Q: What does r²SCAN+rVV10 give for Ag$_{2}$Sb$_{2}$MnTe$_{6}$ in C2/m?
A: The mean atomic volume is 28.2 Å³/atom.

Q: What does r²SCAN give for MnAu$_{8}$Cu$_{2}$ in C2/m (biaxial ε$_{∥}$ = +0.75%, (100) plane)?
A: The mean atomic volume is 16.4 Å³/atom.

Q: What does CAM-B3LYP give for Na2NiO3 in C2/m?
A: The mean atomic volume is 9.9 Å³/atom.

Task: estimate the GGA-PBEsol result for TaTiRu$_{2}$ in Pmma.
Answer: mean atomic volume 15.0 Å³/atom

Task: estimate the HISS result for WCo$_{2}$ in C2/m.
Answer: mean atomic volume 11.6 Å³/atom

Task: estimate the GGA-PBEsol result for scheelite-type CaMoO$_{4}$ in I4$_{1}$/a.
Answer: mean atomic volume 12.8 Å³/atom
Experiment gives CaMoO4 (I41/a) a volume of 12.98 Å³/atom (diffraction).

Task: estimate the GGA-PBEsol result for HfTi$_{2}$Ga$_{4}$ in Immm (pressure: 8 GPa).
Answer: mean atomic volume 15.2 Å³/atom

Q: What does vdW-DF2 give for SnBrI in Pnma?
A: The mean atomic volume is 40.1 Å³/atom.

Task: estimate the r²SCAN+D3(BJ) result for C$_{10}$H$_{4}$Br$_{2}$N$_{4}$S$_{4}$ in P2$_{1}$/c (pressure: 2 GPa).
Answer: mean atomic volume 13.4 Å³/atom
In experiments on C10H4Br2N4S4 (P21/c) at ambient pressure, the volume is 15.41 Å³/atom (296 K, diffraction).

Q: What does GGA-PBEsol give for GdAl$_{2}$ in Fd$\bar{3}$m?
A: The mean atomic volume is 20.0 Å³/atom.

Task: estimate the PET-MAD-S 1.6 (machine-learned potential) result for Mg$_{3}$Hg$_{4}$Se$_{2}$Te$_{5}$ in R3m (pressure: 6 GPa).
Answer: mean atomic volume 29.1 Å³/atom

Q: What does r²SCAN give for Cu$_{2}$Ni$_{3}$Sn$_{2}$ in C2/m (biaxial ε$_{∥}$ = +1.5%, (001) plane)?
A: The mean atomic volume is 15.9 Å³/atom.

Q: What does WC give for RuAl$_{2}$ in I4/mmm (+1% strain applied along the [110] axis)?
A: The mean atomic volume is 13.9 Å³/atom.

Task: estimate the rVV10 result for VNi$_{2}$Se$_{6}$ in C2/m.
Answer: mean atomic volume 20.8 Å³/atom

Task: estimate the r²SCAN+rVV10 result for Cs$_{2}$Tl$_{2}$NiPdSe$_{4}$ in Pmm2.
Answer: mean atomic volume 28.9 Å³/atom

Task: estimate the r²SCAN result for InYO$_{2}$ in Cccm.
Answer: mean atomic volume 14.8 Å³/atom